FePd3 (P6_3/mmc) | PBE | net magnetization: 1.06 Bohr magnetons per atom [measured: FePd3 (Pm-3m): net moment = 1.1 μB/atom (reduced to 0 K, by magnetic induction measurements)]
Sr3Co2O5I2 (C2/m) | r2SCAN | net magnetization: 0.00 Bohr magnetons per atom
SrAlO(BO3) (P-6) | r2SCAN | net magnetization: 0.00 Bohr magnetons per atom
CaZn2Ga2 (I4/mmm) | r2SCAN | net magnetization: 0.00 Bohr magnetons per atom
(PCl3)(BrCl) (Cm) | HSE06+D3 | net magnetization: 0.00 Bohr magnetons per atom
CsLuCd3S5 (R3m) | r2SCAN | net magnetization: 0.00 Bohr magnetons per atom
SrGeB2O6 (P1) | PBE | net magnetization: 0.00 Bohr magnetons per atom
Ag5Mn4O10 (P1) | r²SCAN+U | net magnetization: 0.68 Bohr magnetons per atom
LiOsO3 (P321) | r2SCAN | net magnetization: 0.00 Bohr magnetons per atom
Hf9Os7Hg2Sb2 (P4mm) | r²SCAN+rVV10 | net magnetization: 0.00 Bohr magnetons per atom
IrIn3 (Pnma) | r2SCAN | net magnetization: 0.00 Bohr magnetons per atom
TaMnBe (Amm2) | r2SCAN | net magnetization: 0.00 Bohr magnetons per atom
NbS2Br2 (C2/m) | r²SCAN+rVV10 | net magnetization: 0.00 Bohr magnetons per atom
Sn5Ge2As2Te10 (R-3m) | r²SCAN+rVV10 | net magnetization: 0.00 Bohr magnetons per atom
KNaWO4 (I-4) | HSE06 | net magnetization: 0.00 Bohr magnetons per atom
Ag3Sb4O13 (R3m) | r2SCAN (remark: the magnetic order is undecided) | net magnetization: 0.00 Bohr magnetons per atom
EuMg2Pd (Cmcm) | r2SCAN | net magnetization: 0.00 Bohr magnetons per atom
Mn3Os (P1) | r2SCAN | net magnetization: 0.16 Bohr magnetons per atom
HfBO (P-3m1) | r²SCAN+rVV10 | net magnetization: 0.00 Bohr magnetons per atom
W3ReB2 (Fmm2) | r2SCAN | net magnetization: 0.00 Bohr magnetons per atom
YFe2Co3 (P6/mmm) | r2SCAN | net magnetization: 1.60 Bohr magnetons per atom
CrOF2 (Cc) | r²SCAN+U (remark: the magnetic order is undecided) | net magnetization: 0.50 Bohr magnetons per atom
CsAuO2 (Pmmm) | r2SCAN | net magnetization: 0.00 Bohr magnetons per atom
BiCdS2Cl (Pnma) | r²SCAN+D3 | net magnetization: 0.00 Bohr magnetons per atom